DFT results

GW (G0W0@r2SCAN) gives Dy$_{2}$Be$_{2}$GeO$_{7}$ (P$\bar{4}$2$_{1}$m) (remark: 4f levels left out) a calculated band gap E$_{g}$ of 7.3 eV.
DFT-HSE06 gives VSe2 (C2/m) a calculated band gap E$_{g}$ of 0.0 eV.
DFT-r2SCAN predicts that Ti$_{5}$Ge$_{2}$As$_{2}$ (Cmce) has a calculated band gap E$_{g}$ of 0.0 eV.
DFT-HSE06 predicts that LuBr$_{3}$ (C2/m) has a calculated band gap E$_{g}$ of 5.0 eV.
When NbO2F (alloy, Pm-3m) is measured, the band gap is 3.2 eV. DFT-HSE06 predicts that NbO2F (Amm2) has a calculated band gap E$_{g}$ of 3.2 eV.
DFT-r2SCAN predicts that RaSrAmSbO$_{6}$ (P$\bar{1}$) has a calculated band gap E$_{g}$ of 0.4 eV.
DFT-HSE06 predicts that RhVTe4 (P2/m) has a calculated band gap E$_{g}$ of 0.0 eV.
DFT-HSE06 predicts that Ce$_{2}$Ac$_{2}$O$_{7}$ (Fd$\bar{3}$m) has a calculated band gap E$_{g}$ of 4.1 eV.
DFT-HSE06 gives SrNi$_{3}$Si$_{2}$ (P6$_{3}$/mmc) a calculated band gap E$_{g}$ of 0.0 eV.
r2SCAN+rVV10 predicts that Ag$_{2}$CdGeCl$_{6}$ (R3) has a calculated band gap E$_{g}$ of 2.9 eV.
r2SCAN+rVV10 predicts that KHgI$_{3}$·H$_{2}$O (Pna2$_{1}$) has a calculated band gap E$_{g}$ of 2.0 eV.
DFT-r2SCAN gives Ca$_{4}$Zn$_{3}$In (I4/mmm) a calculated band gap E$_{g}$ of 0.0 eV.